{"compound": "cubic Nb3Pd", "space_group": "No. 223", "method": "GGA-PBEsol", "volume [Å³ per atom]": 16.9}
{"compound": "Ca2TaNO3", "space_group": "Cmcm", "method": "OFR2", "volume [Å³ per atom]": 13.5}
{"compound": "wurtzite SiC", "system": "-1.5% uniaxial strain along [0001]", "method": "AM05", "volume [Å³ per atom]": 10.2, "lab value": "unstrained SiC (P63mc): volume 10.34 Å³/atom (diffraction)"}
{"compound": "monoclinic Sc2InAlN4", "space_group": "No. 12", "method": "r2SCAN meta-GGA", "volume [Å³ per atom]": 11.0}
{"compound": "monoclinic InGaV2O8", "space_group": "No. 12", "method": "HSE06 hybrid DFT", "volume [Å³ per atom]": 12.5}
{"compound": "CaMgPd2Si2", "space_group": "P-3m1", "method": "GGA-PBEsol", "volume [Å³ per atom]": 17.8}
{"compound": "AuSn", "space_group": "I4/mmm", "method": "GGA-PBEsol", "volume [Å³ per atom]": 22.5, "lab value": "AuSn (P63/mmc): volume 22.35 Å³/atom (diffraction)"}
{"compound": "rhombohedral Al4BP5", "space_group": "No. 160", "method": "r2SCAN meta-GGA", "volume [Å³ per atom]": 18.9}
{"compound": "orthorhombic GaAl2P3", "space_group": "No. 44", "method": "PET-OMAD-S (machine-learned potential)", "volume [Å³ per atom]": 20.4}
{"compound": "monoclinic GaAl3As2PSb", "space_group": "No. 6", "method": "r2SCAN meta-GGA", "volume [Å³ per atom]": 23.8}
{"compound": "CuTe", "space_group": "P42/mnm", "method": "GGA-PBEsol", "volume [Å³ per atom]": 24.4, "lab value": "CuTe (Pmmn): volume 21.37 Å³/atom (diffraction)"}
{"compound": "K5InO2S", "space_group": "P4/mmm", "method": "r2SCAN meta-GGA", "volume [Å³ per atom]": 28.9}
{"compound": "orthorhombic Sr2AgAuPd2Si4", "space_group": "No. 21", "method": "r2SCAN meta-GGA", "volume [Å³ per atom]": 19.2}
{"compound": "CaLaAgSe3", "space_group": "P21/m", "method": "r2SCAN meta-GGA", "volume [Å³ per atom]": 26.2}
{"compound": "cubic CdO", "space_group": "No. 225", "system": "-0.75% biaxial strain in the (110) plane", "method": "MS2", "volume [Å³ per atom]": 12.9, "lab value": "unstrained CdO (Fm-3m): volume 12.94 Å³/atom (diffraction)"}
{"compound": "cubic Nb3Sn", "method": "r2SCAN meta-GGA", "volume [Å³ per atom]": 18.7, "lab value": "volume 18.42 Å³/atom (diffraction)"}
{"compound": "LaScPt2Zn", "space_group": "I-4m2", "system": "-3% biaxial strain in the (001) plane", "method": "PET-OMAD-S (machine-learned potential)", "volume [Å³ per atom]": 19.8}
{"compound": "AuZn2Al6", "space_group": "P-62m", "method": "DFT-LDA", "volume [Å³ per atom]": 16.0}
{"compound": "rhombohedral InAlPSb", "space_group": "No. 160", "method": "MACE-MPA-0 (machine-learned potential)", "volume [Å³ per atom]": 27.9}
{"compound": "hexagonal Ca3Al4Cd2", "space_group": "No. 189", "method": "MACE-MPA-0 (machine-learned potential)", "volume [Å³ per atom]": 23.7}
{"compound": "1T-PtS2", "space_group": "P-3m1", "system": "+3% biaxial strain in the (10-10) plane", "method": "rVV10", "volume [Å³ per atom]": 20.0, "lab value": "unstrained PtS2 (P-3m1): volume 18.26 Å³/atom (diffraction)"}
{"compound": "trigonal Al5BN6", "space_group": "No. 157", "method": "GGA-PBEsol", "volume [Å³ per atom]": 9.6}
{"compound": "orthorhombic V2CuS4", "space_group": "No. 44", "system": "at 10 GPa", "method": "WC", "volume [Å³ per atom]": 14.7}
{"compound": "tetragonal Y2Si", "space_group": "No. 140", "method": "r²SCAN+rVV10+SOC", "volume [Å³ per atom]": 25.5}